{"compound": "cubic ZnIn2S4", "space_group": "Fd-3m", "method": "HSE06@PBE", "calculated minimum vertical band gap [eV]": 2.460, "measured": "ZnIn2S4 (hexagonal, P63mc): band gap 2.4 eV (powder, UV-vis diffuse reflectance)"}
{"compound": "NiCuAl2", "space_group": "P4/mmm", "method": "LDA+SOC", "calculated bandgap energy [eV]": 0.00}
{"compound": "vacancy-ordered double perovskite Cs2SnCl6", "space_group": "Fm-3m", "method": "GW (G₀W₀@PBE)", "calculated minimum vertical band gap [eV]": 5.236, "measured": "optical gap 4.89 eV (powder, diffuse reflectance)"}
{"compound": "LaZn intermetallic", "space_group": "Pm-3m", "system": "on the lattice of LaCd", "method": "DFT (PBEsol)", "mean nearest-neighbour distance [Å]": 3.344, "mean Zn-site bond distance (CN = 8) [Å]": 3.344}
{"compound": "GaAl2BN4", "space_group": "I-42m", "method": "PET-MAD-S 1.6+D3(BJ) (machine-learned potential)", "wavenumber of the lowest-lying optical phonon at the Brillouin zone centre (negative if imaginary) [cm-1]": 272.2}
{"compound": "hafnium nickel germanide (HfNiGe)", "space_group": "F-43m", "method": "MS2", "orientationally averaged effective hole mass (harmonic average) [m_e]": 0.531}
{"compound": "AlB2-type MgB2", "method": "r2SCAN meta-GGA", "near-Fermi-level density of states (DOS, window half-width ≈ 0.4 eV) [states/eV per atom]": 0.214}
{"compound": "titanium ruthenium platinum silicide (TiRuPtSi2)", "space_group": "I-4m2", "method": "DFT (PBE)", "atomic volume [Å³ per atom]": 15.4}
{"compound": "vanadium molybdenum carbide (VMoC)", "space_group": "P3m1", "method": "PET-OMat-S (machine-learned potential)", "formation enthalpy [eV per atom]": -0.35}
{"compound": "InBN2", "space_group": "P-4m2", "method": "PET-OMAD-S (machine-learned potential)", "atomic volume [Å³ per atom]": 9.9}
{"compound": "α2-Ti3Al", "system": "at 1.5 GPa", "method": "PET-OMAD-S (machine-learned potential)", "atomic volume [Å³ per atom]": 15.9, "measured": "Ti3Al (P63/mmc) at ambient pressure: volume 16.72 Å³/atom (300 K, diffraction)"}
{"compound": "CuAl5 intermetallic", "space_group": "P2/m", "method": "r2SCAN meta-GGA", "calculated bandgap energy [eV]": 0.00}
{"compound": "CdMgTe2", "space_group": "R3m", "method": "DFT (PBE)", "orientationally averaged effective hole mass (harmonic average) [m_e]": 0.263}
{"compound": "Al4PAs3", "space_group": "I-42m", "method": "DFT (PBE)", "m_e* [m_e]": 0.31}
{"compound": "B2AsSb", "space_group": "P-4m2", "method": "DFT (PBEsol)", "elastic constant C33 [GPa]": 231.3, "elastic constant C44 [GPa]": 120.6, "ν_H": 0.166, "calculated Vickers hardness (empirical relation) [GPa]": 15.54, "v_L (polycrystal) [km/s]": 6.657, "speed of sound (shear waves, polycrystal) [km/s]": 4.214}
{"compound": "orthorhombic SiS2", "method": "HSEsol", "calculated bandgap energy [eV]": 3.63}
{"compound": "Nb2RuCu intermetallic", "space_group": "I4/mmm", "method": "DFT (PBEsol)", "direction-averaged ρλ [10⁻¹⁶ Ω m²]": 7.695, "resistivity–mean free path product in the basal plane [10⁻¹⁶ Ω m²]": 7.611, "ρ × λ parallel to the c axis [10⁻¹⁶ Ω m²]": 7.868, "ν_H": 0.399}
{"compound": "α-Ti", "system": "at 15 GPa", "method": "SCAN", "near-Fermi-level density of states (DOS, window half-width ≈ 0.2 eV) [states/eV per atom]": 0.838, "average Fermi velocity [10⁵ m/s]": 3.173}
{"compound": "rock-salt SrTe", "space_group": "Fm-3m", "system": "+0.8% biaxial strain in the (001) plane", "method": "WC", "atomic volume [Å³ per atom]": 36.4}
{"compound": "HfIr3 intermetallic", "space_group": "Pm-3m", "method": "r2SCAN meta-GGA", "wavenumber of the lowest-lying optical phonon at the Brillouin zone centre (negative if imaginary) [cm-1]": 132.0, "electron-phonon coupling constant λ": 0.352, "electronic mean free path at room temperature [nm]": 9.930}
{"compound": "barium copper sulfide (BaCu2S2)", "space_group": "I4/mmm", "method": "CHGNet 0.3.0 (machine-learned potential)", "atomic volume [Å³ per atom]": 19.4, "measured": "BaCu2S2 (Pnma): volume 19.67 Å³/atom (diffraction)"}
{"compound": "antifluorite Na2Te", "system": "at 4 GPa", "method": "AM05", "atomic volume [Å³ per atom]": 28.0, "measured": "Na2Te (Fm-3m) at ambient pressure: volume 32.60 Å³/atom (diffraction)"}
{"compound": "Zn3S2Se", "space_group": "I-4m2", "method": "PET-MAD-S 1.6 (machine-learned potential)", "directionally averaged lattice thermal conductivity κ_L at room temperature [W m-1 K-1]": 18.39, "κ_L (⊥ c, 300 K) [W m-1 K-1]": 19.86, "average lattice thermal conductivity of the isotopically pure crystal at room temperature [W m-1 K-1]": 19.44}
{"compound": "ruthenium cobalt silicide (RuCoSi2)", "space_group": "P4/mmm", "method": "DFT-LDA", "atomic volume [Å³ per atom]": 11.2}
{"compound": "titanium aluminum nitride (TiAlN2)", "space_group": "I-42d", "method": "r2SCAN meta-GGA", "near-Fermi-level density of states (DOS, window half-width ≈ 0.2 eV) [states/eV per atom]": 0.553}
{"compound": "magnesium titanium boride (MgTi3B8)", "space_group": "P6/mmm", "method": "r2SCAN meta-GGA", "remark": "doubtful: it includes the strain energy of another functional's geometry", "alloy formation enthalpy from the P6/mmm parent compounds MgB2 and TiB2 [meV atom⁻¹]": 34.22}
{"compound": "fcc Pb", "method": "MS2", "atomic volume [Å³ per atom]": 29.8, "measured": "volume 30.33 Å³/atom (diffraction)"}
{"compound": "aluminum gallium nitride (AlGaN2)", "space_group": "P-4m2", "method": "DFT (PBEsol)", "volumetric mass density [g/cm^3]": 4.734, "mean nearest-neighbour distance [Å]": 1.915, "cell length a [Å]": 3.143, "c-axis lattice parameter [Å]": 8.858, "mean Ga-site bond distance (CN = 4) [Å]": 1.945}
{"compound": "rock-salt YSe", "space_group": "Fm-3m", "method": "DFT (PBE)", "bulk modulus [GPa]": 79, "measured": "bulk modulus 82 GPa"}
{"compound": "antifluorite Li2O", "method": "DFT (PBE)", "calculated bandgap energy [eV]": 4.99, "measured": "band gap 8.0 eV"}
{"compound": "cubic BAs", "space_group": "F-43m", "system": "at 2.5 GPa", "method": "DFT (PBEsol)", "directionally averaged lattice thermal conductivity κ_L at room temperature [W m-1 K-1]": 1204, "average lattice thermal conductivity of the isotopically pure crystal at room temperature [W m-1 K-1]": 1378, "measured": "BAs (zincblende, F-43m) at ambient pressure: thermal conductivity 1300 W/(m K) (single crystal, 298 K, nearly defect-free)"}
{"compound": "SrWS4", "space_group": "I41/a", "method": "DFT (PBE)", "m_e* [m_e]": 0.87}